Simulation summary

Task: estimate the MACE-MPA-0 (machine-learned potential) result for V3Se4 (P-1) (+0.75% uniaxial strain along [100]).
Answer: strain-induced change in total energy 0.366 meV/atom and σ_uniaxial (tensile > 0) 0.795 GPa

Task: estimate the MACE-MPA-0 (machine-learned potential) result for BeCdSnO4 (P-42c).
Answer: B0 83 GPa

Q: What does LDA give for LaSb (P63/mmc)?
A: The DOS within ~0.2 eV of EF is 0.248 states/eV per atom, the Fermi-surface average of vF is 4.149 10⁵ m/s and the energy difference ΔE with respect to the P4/mmm phase is -96.72 meV/atom.

Task: estimate the SCAN+rVV10 result for HfZr7 (Immm) (+2.4% biaxial strain in the (100) plane).
Answer: DOS within ~0.2 eV of EF 1.050 states/eV per atom

Q: What does HSE06 give for alpha-Al4SiC4 (at 4.5 GPa)?
A: The relative volume change is -2.328 %.

Q: What does r2SCAN give for PdCu8 (I4/mmm) (+1.2% uniaxial strain along [001])?
A: The volume per atom is 12 A^3/atom.

Q: What does HSE06 give for HoIr3Cu2 (P6/mmm) (on the lattice of HoCo3Cu2)?
A: The net spin moment is 0.4 Bohr magnetons per atom.

Q: What does LDA give for LiBi (Pm-3m)?
A: The ΔHf is -0.4 eV/atom.

Task: estimate the vdW-DF-cx result for Zr3Ta4C7 (R3m) (-1.5% biaxial strain in the (0001) plane).
Answer: DOS within ~0.4 eV of EF 0.275 states/eV per atom

Q: What does r2SCAN give for Zn5In2O8 (I-4m2)?
A: The ΔHf is -1.5 eV/atom.

Task: estimate the LDA result for ZrNiSi3 (Cmmm) (at 6 GPa).
Answer: DOS within ~0.2 eV of EF 0.205 states/eV per atom

Q: What does PBEsol give for PdPtCu2O4 (P2/m) (-3% uniaxial strain along [001]) (remark: doubtful)?
A: The strain-induced change in total energy is 9.494 meV/atom.

Q: What does r2SCAN give for MgNi2 (Pnma)?
A: The volume per atom is 12 A^3/atom.
In the lab, MgNi2 (P63/mmc) shows a volume of 13.29 Å³/atom (diffraction).

Q: What does rMS-RPBEl give for Cd2Al2Se3Te2 (P-3m1)?
A: The computed E_gap is 1.2 eV.

Q: What does LDA give for Fe2Co2Ga (R-3m)?
A: The ΔHf is -0.1 eV/atom.

Q: What does PBEsol give for BaCu2InSe3S (Cm) (-3% uniaxial strain along [010])?
A: The DOS within ~0.2 eV of EF is 0.375 states/eV per atom, the strain-induced change in total energy is 4.738 meV/atom and the σ_uniaxial (tensile > 0) is -2.045 GPa.

Task: estimate the PBEsol+SOC result for CsEuTe2 (P6_3/mmc) (+2.4% uniaxial strain along [0001]).
Answer: DOS within ~0.2 eV of EF 1.414 states/eV per atom, maximum site-projected spin moment 6.321 μB and max. abs. orbital moment on a single atom 0.617 μB

Task: estimate the PET-MAD-S 1.6 (machine-learned potential) result for Lu3Sc3Al2N (Fmm2).
Answer: ΔHf -0.7 eV/atom

Q: What does rVV10 give for BaMn2O8 (P-3m1)?
A: The ΔHf is -1.8 eV/atom.

Q: What does SevenNet-0 (machine-learned potential) give for CaAg2S2 (I4_1/amd)?
A: The elastic stiffness c44 is 14.85 GPa, the Poisson's ratio (Hill) is 0.340, the longitudinal wave speed cL in a polycrystal is 3.745 km s⁻¹, the aggregate shear-wave velocity VS is 1.846 km s⁻¹ and the Debye temperature (elastic) is 219.5 K.

Q: What does HSE06 give for MnAl (Imma) (spins ferromagnetic)?
A: The computed E_gap is 0.0 eV.

Q: What does optPBE-vdW give for AuGa (P21/m) (remark: doubtful: it relaxed to a cell whose proportions differ from the given one's by over 8%)?
A: The DOS within ~0.2 eV of EF is 0.303 states/eV per atom and the Fermi-surface average of vF is 9.870 10⁵ m/s.

Q: What does r2SCAN give for LaOs2Ge2 (I4/mmm)?
A: The computed E_gap is 0.0 eV.

Task: estimate the PBEsol result for MgSc3Se (Cmcm).
Answer: ΔHf -0.6 eV/atom

Task: estimate the HSE12s result for V4ZnC2As (P-6m2) (-1.5% uniaxial strain along [11-20]).
Answer: volume per atom 11 A^3/atom

Q: What does PET-OMAD-S (machine-learned potential) give for CaCu6Ga2 (P4/mmm) (on the lattice of CaCu6Si2)?
A: The elastic stiffness c44 is 65.16 GPa, the Poisson's ratio (Hill) is 0.359, the longitudinal wave speed cL in a polycrystal is 4.796 km s⁻¹, the aggregate shear-wave velocity VS is 2.249 km s⁻¹ and the Debye temperature (elastic) is 314.0 K.

Q: What does SCAN give for Ti2Mo2CN (Imm2)?
A: The DOS within ~0.2 eV of EF is 0.746 states/eV per atom.

Q: What does GFN1-xTB (tight binding) give for ordered Si0.5Sn0.5 (P6_3mc)?
A: The B0 is 64 GPa.

Q: What does HSE06 give for AlPbSb (P-3m1)?
A: The computed E_gap is 0.0 eV.

Q: What does HSE12s give for Y2Pt3PdAl2 (P3m1) (-1.5% uniaxial strain along [0001])?
A: The DOS within ~0.2 eV of EF is 0.467 states/eV per atom.

Task: estimate the r2SCAN result for Bi2AlS4I (C2/m) (-1% biaxial strain in the (001) plane).
Answer: volume per atom 26 A^3/atom

Q: What does PBEsol give for CdZn5Se4Te2 (P31m)?
A: The mh* (harmonic average over directions) is 0.222 m0.